Computed values

compound & space group & case & observed & functional & result \\
\hline
monoclinic Gd2O3 & C2/m & - & optical gap = 5.1 eV (roughly, at an unstated temperature, by electron energy-loss spectroscopy, on a thinned polycrystal) & HSE06 hybrid DFT & calculated direct band gap 5.29 eV \\
tetragonal KNaMgSnSe$_4$ & #89 & - & - & HSE06 hybrid DFT & calculated direct band gap 2.26 eV \\
trigonal Ag$_2$TiS$_3$ & #143 & - & - & HSE06 hybrid DFT & calculated direct band gap 1.70 eV; calculated E$_g$^SOC 1.53 eV \\
Cs2MgGeS4 & P42/nnm & - & - & HSE06+D3 & calculated direct band gap 2.77 eV; calculated E$_g$^SOC 2.60 eV; ρ$_{calc}$ 3.92 g/cm³; energy relative to the most stable decomposition products 92 meV per atom \\
cubic ordered Mg$_3$As$_{0.5}$P$_{1.5}$ & #206 & - & - & HSE06 hybrid DFT & calculated direct band gap 2.24 eV; calculated E$_g$^SOC 2.20 eV \\
tetragonal Na$_4$Li$_2$PtAs$_4$ & #128 & - & - & HSE06 hybrid DFT & calculated direct band gap 0.73 eV \\
orthorhombic Nb$_2$WO$_8$ & #59 & - & - & HSE06 hybrid DFT & calculated direct band gap 3.57 eV \\
orthorhombic CuZn$_5$S$_5$Cl & #26 & - & - & HSE06 hybrid DFT & calculated direct band gap 2.15 eV \\
trigonal YPtAsO$_6$ & #163 & - & - & HSE06 hybrid DFT & calculated direct band gap 4.33 eV \\
MgF2 & Pbcn & - & MgF2 (P42/mnm): optical gap = 11.8 eV (single crystal, approximate one-photon absorption edge) & HSE06 hybrid DFT & calculated direct band gap 9.66 eV \\
La12BiNb3O28 & P1 & - & - & HSE06 hybrid DFT & calculated direct band gap 3.25 eV; calculated E$_g$^SOC 3.24 eV; ρ$_{calc}$ 6.33 g/cm³; energy relative to the most stable decomposition products 37 meV per atom \\
Cd2O(OH)F & R-3m & - & - & HSE06+D3 & calculated direct band gap 2.41 eV; calculated E$_g$^SOC 2.39 eV; ρ$_{calc}$ 6.48 g/cm³; energy relative to the most stable decomposition products 88 meV per atom \\
monoclinic CuAl$_5$Te$_8$ & #6 & non-spin-polarized & - & r²SCAN+rVV10 & calculated direct band gap 1.24 eV \\
monoclinic WReON$_3$H$_2$ & #6 & - & - & HSE06 hybrid DFT & calculated direct band gap 2.88 eV \\
rhombohedral Al$_3$Si$_2$C$_2$N$_3$ & #160 & - & - & HSEsol & calculated direct band gap 4.68 eV; ρ$_{calc}$ 3.29 g/cm³; energy relative to the most stable decomposition products 31 meV per atom \\
tetragonal HgIn$_2$GeN$_4$ & #121 & - & - & HSE06 hybrid DFT & calculated direct band gap 0.65 eV; calculated E$_g$^SOC 0.60 eV \\
triclinic ordered In$_{0.5}$Al$_{0.5}$N & #1 & - & In0.5Al0.5N (alloy, wurtzite, P63mc): optical gap = 2.56 eV (film, sputtered on sapphire, degenerate n-type 10^20-10^21 cm-3, Burstein-Moss shifted) & HSE06 hybrid DFT & calculated direct band gap 2.54 eV; calculated E$_g$^SOC 2.54 eV \\
orthorhombic Ca$_8$As$_2$S$_5$ & #36 & - & - & HSE06 hybrid DFT & calculated direct band gap 1.54 eV; calculated E$_g$^SOC 1.51 eV \\
GaAl3P4 & P21/c & - & - & HSE06 hybrid DFT & calculated direct band gap 2.65 eV; calculated E$_g$^SOC 2.57 eV \\
InGa2AlAs4 & I-42m & - & - & HSE06 hybrid DFT & calculated direct band gap 1.41 eV \\
orthorhombic Ca$_3$MnN$_3$ & #63 & - & - & HSE06 hybrid DFT & calculated direct band gap 1.77 eV \\
Sr3Pd2O5 & Immm & - & - & HSE06 hybrid DFT & calculated direct band gap 1.54 eV \\
CdHPO3 & R-3 & - & - & HSE06 hybrid DFT & calculated direct band gap 5.58 eV; calculated E$_g$^SOC 5.30 eV \\
tetragonal KGaGeSe$_4$ & #82 & - & - & r²SCAN+rVV10 & calculated direct band gap 2.47 eV \\